First-principles data

Calculations on Hf2TiC3 (P-3m1) with r2SCAN yield a V/N of 11.7 Å3/atom.
Calculations on Ca5Bi6NiO12Cl6 (Amm2) with r2SCAN yield a V/N of 18.5 Å3/atom.
With r2SCAN, we obtain for Co2PtB (Cmcm) a V/N of 10.5 Å3/atom.
With r2SCAN, we obtain for LiSr3OsO6 (R-3c) a V/N of 13.6 Å3/atom.
Measurements on NbPt3 (P21/m) find a volume of 15.35 Å³/atom (diffraction). With r2SCAN, we obtain for NbPt3 (Pm-3m) a V/N of 15.7 Å3/atom.
With r2SCAN+rVV10, we obtain for Y2Te2S (Immm) a V/N of 30.9 Å3/atom.
Calculations on tungsten oxytrichloride (P-421m) with r2SCAN+U+rVV10 yield a V/N of 22.2 Å3/atom.
With r2SCAN, we obtain for Ag2HfTiO5 (P1) a V/N of 13.5 Å3/atom.
Calculations on double perovskite NiMnSc2O6 with r2SCAN+U yield a V/N of 9.9 Å3/atom.
With r2SCAN+rVV10, we obtain for SbTe3 (Cmcm) a V/N of 31.1 Å3/atom.
Calculations on Ca4Ga5As (R-3m) with r2SCAN yield a V/N of 26.5 Å3/atom.
With r2SCAN, we obtain for Ni2Pd6Te (Immm) a V/N of 14.9 Å3/atom.
Calculations on Ra6Bi2O11 (C2/c) with r2SCAN yield a V/N of 19.8 Å3/atom.
With r2SCAN+rVV10, we obtain for ZnAl2GeSe6 (P2) a V/N of 24.5 Å3/atom.
With HSE06, we obtain for BaSrAlTaO6 (F-43m) a V/N of 12.2 Å3/atom.
With r2SCAN, we obtain for SrMg5Ge3 (P63/mmc) a V/N of 25.6 Å3/atom.
Experiment gives Ni4B3 (Pnma) a volume of 8.36 Å³/atom (diffraction). Calculations on Ni4B3 (Pnma) with r2SCAN yield a V/N of 8.2 Å3/atom.
With r2SCAN+rVV10, we obtain for Mn5PtAs2 (Pmm2) a V/N of 15.3 Å3/atom.
With r2SCAN, we obtain for ZrNb5C6 (C2/m) a V/N of 11.5 Å3/atom.
Calculations on YMgFeCoGe2 (P-4m2) with r2SCAN yield a V/N of 17.6 Å3/atom.
Calculations on SnSi6 (C2/m) with r2SCAN yield a V/N of 21.7 Å3/atom.
With r2SCAN, we obtain for FeAl2Ge (P2/m) a V/N of 15.4 Å3/atom.
Calculations on Co2Al2S5 (R3m) with r2SCAN+rVV10 yield a V/N of 17.0 Å3/atom.
Calculations on YW4B (C2/m) with r2SCAN yield a V/N of 16.5 Å3/atom.
Experiment gives AlPO4 (P3121) a volume of 12.89 Å³/atom (diffraction). Calculations on aluminium phosphate (P-43m) with r2SCAN yield a V/N of 9.3 Å3/atom.
With r2SCAN, we obtain for Mo2PdCu (P4/nmm) a V/N of 14.6 Å3/atom.
Calculations on Lu2MnVO6 (P21/c) with r2SCAN+U yield a V/N of 11.1 Å3/atom.
Calculations on W2S5 (P3m1) with r2SCAN+rVV10 yield a V/N of 18.7 Å3/atom.
With r2SCAN+rVV10, we obtain for Ni2MnSe3 (Pmmn) a V/N of 20.0 Å3/atom.
Experiment gives LaAlO3 (Pm-3m) a volume of 11.11 Å³/atom (diffraction). With r2SCANh, we obtain for LaAlO3 (P-1) a V/N of 13.5 Å3/atom.
Calculations on Sc2CoP (Amm2) with r2SCAN yield a V/N of 16.7 Å3/atom.
With r2SCAN, we obtain for Ag2CrSi (P4mm) (spin-paired calculation) a V/N of 14.5 Å3/atom.